Simulation summary

We ran PBE on Mn₃Co₂Ni (P4/mmm) (remark: without LO-TO splitting) and found that its top optical phonon is 300 cm-1.
When Ni₂CuAl₃ (P4mm) (under uniaxial strain of +0.8% in the [001] direction) is calculated with PW91, the volume is 12.8 Å³/atom.
When PtCoO2 (R-3m) is calculated with PBEsol (remark: doubtful: two programs disagree under PBEsol), the mean Fermi velocity is 5.745 10⁵ m/s.
We ran r²SCAN on Mo6SbS8 (R-3) (+3% biaxial strain in the (0001) plane) and found that its volume is 19.4 Å³/atom.
We ran r2SCAN+D4 on orthorhombic calcium dichloride (Pnnm) and found that its volume is 27.6 Å³/atom. Experimentally, CaCl2 (Pnnm) has a volume of 28.09 Å³/atom (diffraction).
We ran PET-OMat-S (machine-learned potential) on SnGePb3 (Cm) and found that its bulk modulus is 30 GPa.
When high quartz (silicon(IV) oxide) is calculated with PBEsol, the theoretical smallest direct gap is 5.718 eV. As measured, SiO2 (P42/mnm) has an optical gap of 8.75 eV (single crystal, 290 K, optical absorption threshold).
When TaPtSe2Te2 (P3m1) is calculated with LDA (remark: doubtful: it includes the strain energy of another functional's geometry), the energy of formation is -0.40 eV/atom.
When Cu₂AuAg (Pmm2) (under biaxial strain of +1% in the (001) plane) is calculated with PBE, the energy relative to the unstrained cell is 1.785 meV/atom and the mean in-plane stress, positive in tension is 1.753 GPa.
When TiMoN2 (P63/mmc) (+1% biaxial strain in the (0001) plane) is calculated with MACE-MPA-0 (machine-learned potential), the energy relative to the unstrained cell is 4.395 meV/atom and the mean in-plane stress, positive in tension is 6.970 GPa.
When KLi₂FeO₃ (Cmcm) is calculated with PBE+U, the largest spin moment on one atom is 4.110 μB.
We ran Tersoff (force field) on GeSi7 (P-4m2) and found that its volume is 20.3 Å³/atom.